{"compound": "Ni3Ag3Al2", "space_group": "Pmm2", "system": "-1% biaxial strain in the (001) plane", "method": "PET-OMat-S (machine-learned potential)", "volume [Å³ per atom]": 14.1}
{"compound": "ordered CaSn0.5Ge0.5F4", "space_group": "P4mm, #99", "system": "under an applied pressure of 3 GPa", "method": "rVV10", "volume [Å³ per atom]": 13.4}
{"compound": "Pt3Gd", "space_group": "Pm-3m, #221", "method": "PBEsol", "volume [Å³ per atom]": 17.0, "observed": "volume 17.12 Å³/atom (diffraction)"}
{"compound": "InAl2As3", "space_group": "Imm2", "method": "PBE", "volume [Å³ per atom]": 25.5}
{"compound": "ordered Sc0.5Ga0.5N", "space_group": "P4/mmm, #123", "method": "LDA", "volume [Å³ per atom]": 10.2}
{"compound": "NbHfSiO6", "space_group": "Imm2, #44", "method": "MACE-MPA-0 (machine-learned potential)", "volume [Å³ per atom]": 9.8}
{"compound": "Ga2Al3P3As2", "space_group": "Cm", "system": "-1.5% biaxial strain in the (100) plane", "method": "GFN1-xTB (tight binding)", "volume [Å³ per atom]": 21.6}
{"compound": "Tl2As2SnS6", "space_group": "P-3", "system": "+0.5% uniaxial strain along [0001]", "method": "PBE", "volume [Å³ per atom]": 27.1, "observed": "unstrained Tl2As2SnS6 (P-3): volume 25.17 Å³/atom (diffraction)"}
{"compound": "Al3TiO6", "space_group": "R3, #146", "method": "vdW-DF-cx", "volume [Å³ per atom]": 9.2}
{"compound": "Zr3LaSi4", "space_group": "Pm, #6", "system": "under biaxial strain of -0.75% in the (001) plane", "method": "PET-MAD-S 1.6 (machine-learned potential)", "volume [Å³ per atom]": 19.3}
{"compound": "anatase TiO2", "space_group": "I41/amd", "system": "at 2 GPa", "method": "PBE", "volume [Å³ per atom]": 11.6, "observed": "TiO2 (I41/amd) at ambient pressure: volume 11.36 Å³/atom (diffraction)"}
{"compound": "NiAl7", "space_group": "P-6m2", "method": "BLYP", "volume [Å³ per atom]": 16.8}
{"compound": "SbTaS2Se2", "space_group": "P-6m2", "system": "-0.5% uniaxial strain along [11-20]", "method": "PBE+D3(BJ)", "volume [Å³ per atom]": 21.7}
{"compound": "ordered Cd0.25Zn0.75S", "space_group": "P3m1, #156", "system": "uniaxial strain ∥ [1-100]: +2.4%", "method": "PBEsol", "volume [Å³ per atom]": 20.7}
{"compound": "ordered W0.5Mo0.5O3", "space_group": "Cmm2, #35", "system": "uniaxial strain ∥ [001]: -1.5%", "method": "PET-OMAD-S (machine-learned potential)", "volume [Å³ per atom]": 13.9}
{"compound": "AlAu", "space_group": "Pm-3m, #221", "method": "r2SCAN+D3(BJ)", "volume [Å³ per atom]": 15.8}
{"compound": "Pt3Pb2TeS", "space_group": "R3m", "system": "+1.5% biaxial strain in the (0001) plane", "method": "PBE", "volume [Å³ per atom]": 24.2}
{"compound": "Pb2ZrTiO6", "space_group": "I4/m", "method": "PBEsol", "volume [Å³ per atom]": 13.0}
{"compound": "Al6GaYN8", "space_group": "C2/m, #12", "method": "MACE-MPA-0 (machine-learned potential)", "volume [Å³ per atom]": 9.6}
{"compound": "InGaS2", "space_group": "P-6m2", "method": "PBE+D3(BJ)", "volume [Å³ per atom]": 23.7}
{"compound": "SiS2 (silicon disulfide)", "space_group": "Pa-3, #205", "method": "WC", "volume [Å³ per atom]": 15.5, "observed": "SiS2 (I-42d): volume 21.34 Å³/atom (diffraction)"}
{"compound": "ScGa3O6", "space_group": "R3, #146", "system": "R3-type order, 50% pairs of dissimilar atoms", "method": "PBEsol", "volume [Å³ per atom]": 10.2}
{"compound": "α-sodium metavanadate", "space_group": "C2/c, #15", "method": "PBE+U", "volume [Å³ per atom]": 15.0, "observed": "NaVO3 (Cc): volume 13.74 Å³/atom (diffraction)"}
{"compound": "PbSnSeTe", "space_group": "R3m", "system": "at 2 GPa", "method": "PBE", "volume [Å³ per atom]": 30.5}